First-principles data

Crystal, Space group, Functional, Remark, Mean atomic volume [Å^3/atom], experiment
orthorhombic dicalcium germanide, -, DFT-PBEsol, -, 26.9, Ca2Ge (P63mc): volume 31.39 Å³/atom (diffraction)
B2 HfRu, Pm-3m, DFT-r2SCAN, -, 16.8, volume 16.90 Å³/atom (diffraction)
double perovskite cesium sodium iron chloride, -, DFT-PBE, -, 29.1, "volume 27.64 Å³/atom (300 K, diffraction)"
wulfenite (lead molybdate), "I4₁/a, tetragonal", "PBEsol, at 300 K with vibrations, on the crystal relaxed again in that", -, 15.0, volume 14.90 Å³/atom (diffraction)
cubic Laves phase Rh₂Ho, -, DFT-HSE06, -, 17.2, volume 17.06 Å³/atom (diffraction)
rutile TiO2, P42/mnm, RPBE, -, 10.9, volume 10.39 Å³/atom (diffraction)
Tb₂Ba₃P₄S₁₆, "Pbcn, orthorhombic", optB88-vdW, -, 25.0, "volume 24.74 Å³/atom (293 K, diffraction)"
Co₃YB₂, "P6/mmm, hexagonal", revTPSS, -, 10.6, volume 11.01 Å³/atom (diffraction)
KEuSiS4, P21, rVV10, -, 25.3, "volume 24.64 Å³/atom (170 K, diffraction)"
Ba₅B₃O₉F, "Pnma, orthorhombic", SCAN, -, 16.1, "volume 16.12 Å³/atom (293 K, diffraction)"
Cr₂₃C₆, "Fm3̄m, cubic", optB88-vdW, -, 10.1, volume 10.41 Å³/atom (diffraction)
SnAg₂BaS₄, "I222, orthorhombic", optB86b-vdW, -, 24.8, volume 24.78 Å³/atom (diffraction)
L12 Pt₃Lu, "Pm3̄m, cubic", r2SCAN+D3, -, 16.4, volume 16.33 Å³/atom (diffraction)
cadmium germanium phosphide chalcopyrite, -, vdW-DF2, -, 25.1, volume 22.15 Å³/atom (diffraction)
chalcopyrite zinc silicon phosphide, "I4̄2d, tetragonal", SCAN, -, 18.8, -
La2Ti2O7, P21, DFT-r2SCAN, -, 12.7, volume 12.65 Å³/atom (diffraction)
α-manganese molybdate, "C2/m, monoclinic", DFT-r2SCAN, -, 14.2, volume 14.23 Å³/atom (diffraction)
B2 CdTm, -, r2SCAN+rVV10, -, 24.3, volume 24.21 Å³/atom (diffraction)
YAg, Pm-3m, B3LYP, -, 24.9, volume 23.52 Å³/atom (diffraction)
GaZr₂, "I4/mcm, tetragonal", "PET-OMATPES (a learned potential that was trained on r2SCAN), at its own relaxed structure and not DFT's", -, 20.3, volume 20.39 Å³/atom (diffraction)
TmPt3, Pm-3m, revTPSS, -, 16.4, volume 16.48 Å³/atom (diffraction)
EuMg2Sb2, P-3m1, PBE0, -, 29.9, volume 29.49 Å³/atom (diffraction)
In₂EuAs₂, "P6₃/mmc, hexagonal", HSE06+D3, -, 26.6, "volume 27.42 Å³/atom (90 K, diffraction)"
rhombohedral bismuth ferrite, -, revTPSS, -, 12.3, "volume 12.46 Å³/atom (298 K, diffraction)"
monoclinic chromium(III) chloride, -, DFT-PBE, -, 26.8, CrCl3 (P3212): volume 22.60 Å³/atom (diffraction)
CuCaP₂O₇, "P2₁/c, monoclinic", r2SCAN+D3, -, 11.6, volume 11.77 Å³/atom (diffraction)
spessartine (Al₂Mn₃Si₃O₁₂), -, vdW-DF-cx, -, 9.8, "volume 9.78 Å³/atom (205 K, diffraction)"
NaOsO3, Pnma, DFT-r2SCAN, -, 10.8, -
Cd12Ge17B8O58, P-4, HSEsol, -, 10.8, "volume 11.02 Å³/atom (293 K, diffraction)"
monoclinic NiP2, C2/c, HSE06+D3, D3 may have made this false, 13.9, volume 14.59 Å³/atom (diffraction)
griceite (lithium fluoride), -, DFT-PBEsol, -, 8.1, volume 8.17 Å³/atom (diffraction)
ThOS, P4/nmm, r2SCAN+D4, -, 17.7, "volume 17.62 Å³/atom (100 K, diffraction)"